{"compound": "PdIn", "space_group": "Pm-3m", "method": "SevenNet-l3i5 (machine-learned potential)", "mean atomic volume [A^3/atom]": 18.1}
{"compound": "KNa2PO4", "space_group": "I-42m", "method": "r²SCAN", "formation energy from the elements [eV/atom]": -2.43}
{"compound": "K2AlH5", "space_group": "P4/mmm", "method": "DFT-LDA", "hole effective mass (harmonic mean over directions) [m₀]": 0.694}
{"compound": "VAuAl", "space_group": "P63/mmc", "method": "GGA-PBEsol", "remark": "not the ground state", "bulk modulus B [GPa]": 145}
{"compound": "KNaGa2Si2", "space_group": "P4mm", "method": "HSE", "calculated electronic band gap [eV]": 0.00}
{"compound": "RbK2ReO4", "space_group": "I-4", "system": "under biaxial strain of +0.8% in the (001) plane", "method": "HSE", "out-of-plane strain normal to (001) [%]": -1.249}
{"compound": "Si2CGe", "space_group": "Pmn21", "system": "+1.2% uniaxial strain along [010]", "method": "r²SCAN", "mean atomic volume [A^3/atom]": 14.9}
{"compound": "Ga3AlBAs5", "space_group": "Imm2", "method": "GFN1-xTB (tight binding)", "remark": "without LO-TO splitting", "highest phonon wavenumber at q = 0 (without LO–TO splitting) [cm-1]": 520}
{"compound": "InAl2NAs2", "space_group": "Imm2", "method": "PET-OMat-S (machine-learned potential)", "remark": "without LO-TO splitting", "highest phonon wavenumber at q = 0 (without LO–TO splitting) [cm-1]": 697}
{"compound": "Heusler HfCu2Al", "space_group": "Fm-3m", "method": "HSE", "DOS within ~0.2 eV of EF [states/eV per atom]": 0.244, "average Fermi velocity [10⁵ m/s]": 9.415}
{"compound": "beta-NaFeO2-type MgSiN2", "system": "ε_[100] = -1.2%, uniaxial", "method": "GGA-PBEsol", "minimum optical phonon frequency ω_min at the Γ point (imaginary modes negative) [cm-1]": 211.7, "average electronic part of the relative permittivity": 4.418, "orientationally averaged refractive index in the long-wavelength limit": 2.102}
{"compound": "ScBiO3", "space_group": "Cc", "system": "under biaxial strain of +1.5% in the (001) plane", "method": "r²SCAN", "calculated direct band gap [eV]": 3.425}
{"compound": "KRbAuBr3I", "space_group": "Pm", "method": "optB88-vdW", "mean atomic volume [A^3/atom]": 36.8}
{"compound": "LaCo2GeP", "space_group": "I4mm", "method": "WC", "calculated electronic band gap [eV]": 0.00}
{"compound": "Li2GeTe3", "space_group": "Imm2", "method": "MS-B86bl", "calculated electronic band gap [eV]": 0.17}
{"compound": "AgSbF4", "space_group": "P4/mmm", "method": "SevenNet-l3i5 (machine-learned potential)", "elastic stiffness c44 [GPa]": 7.89, "VRH Poisson's ratio": 0.376, "longitudinal wave velocity of the polycrystalline aggregate [km/s]": 4.039, "S-wave velocity of the polycrystalline material [km/s]": 1.803, "θD^el [K]": 244.4}
{"compound": "rock-salt TaC", "space_group": "Fm-3m", "system": "under biaxial strain of -1.6% in the (110) plane", "lab value": "unstrained TaC (Fm-3m): volume 11.04 Å³/atom (diffraction)", "method": "GGA-PBEsol", "mean atomic volume [A^3/atom]": 10.7}
{"compound": "NaRbTeSe", "space_group": "P3m1", "method": "GGA-PBEsol", "calculated electronic band gap [eV]": 0.00}
{"compound": "TiNi2Cu", "space_group": "I-4m2", "method": "GGA-PBEsol", "bulk modulus B [GPa]": 197}
{"compound": "CsAgF6", "space_group": "R-3m", "system": "under an applied pressure of 1.5 GPa", "method": "r²SCAN", "remark": "doubtful: two programs disagree under PBEsol", "extraordinary minus ordinary refractive index": -0.033}
{"compound": "Ba3Zn3AsP2H3", "space_group": "R3", "method": "SG4", "hole effective mass (harmonic mean over directions) [m₀]": 1.488}
{"compound": "AlB2P3", "space_group": "P3m1", "system": "ε_[0001] = +0.75%, uniaxial", "method": "HSEsol", "calculated electronic band gap [eV]": 0.65}
{"compound": "RbLi2BiBr3Cl3", "space_group": "P1", "method": "GGA-PBEsol", "low-frequency dielectric constant": 9.1}
{"compound": "Ba4CoCuAg2N2", "space_group": "I4/mmm", "method": "GGA-PBEsol", "remark": "without LO-TO splitting", "highest phonon wavenumber at q = 0 (without LO–TO splitting) [cm-1]": 813}